Computed values

compound	space group	lab value	method	remark	result
LiBiTe2	R-3m	-	evGW0 from r2SCAN	-	least direct gap by evGW0 1.66 eV
hexagonal AlTa₄C₃	P6₃/mmc, No. 194	volume 12.64 Å³/atom (293 K, diffraction)	PBEsol	-	volume 12.6 Å³ per atom
monoclinic NbNaOBr₄	C2, No. 5	-	rev-vdW-DF2	-	density 4.12 g/cm³
OsO2F	C2	-	a study of an altermagnet's splitting in HSE06 (with r2SCAN+rVV10's k-mesh correction)	-	mean altermagnetic splitting in HSE06 0.160 eV
rhombohedral Al₃Fe₃Y₂Lu	R3̄m, No. 166	-	r2SCAN	-	largest atomic moment 2.59 μB; magnetisation 0.00 T; size of the spin polarisation at Fermi level 0.0 %; lead of parallel spins over the best other order -29 meV per magnetic atom
Y6Se11	C222	-	r2SCAN	-	energy of formation -1.92 eV per atom
Li3In3Sn2Si	Cc	-	HSE06	-	theoretical least direct gap 0.38 eV
orthorhombic Ni₃O₄	Cmmm, No. 65	-	r2SCAN+U	-	theoretical band gap 1.21 eV
orthorhombic CaCO₃	P2₁2₁2₁, No. 19	-	r2SCAN	-	net moment 0.00 μB per atom
orthorhombic Pt₃Rb₂S₄	Fmmm, No. 69	-	PBE	-	energy of formation -0.73 eV per atom
trigonal BiPbTe₄	P3̄m1, No. 164	-	r2SCAN+rVV10	the crystal is unstable	energy given off on taking up O2 3.87 eV per molecule
tetragonal CuBaSeF	P4/nmm, No. 129	band gap 3.0 eV (298 K, bulk sample, undoped)	DD-r2SCANH with spin-orbit coupling	-	theoretical band gap 2.94 eV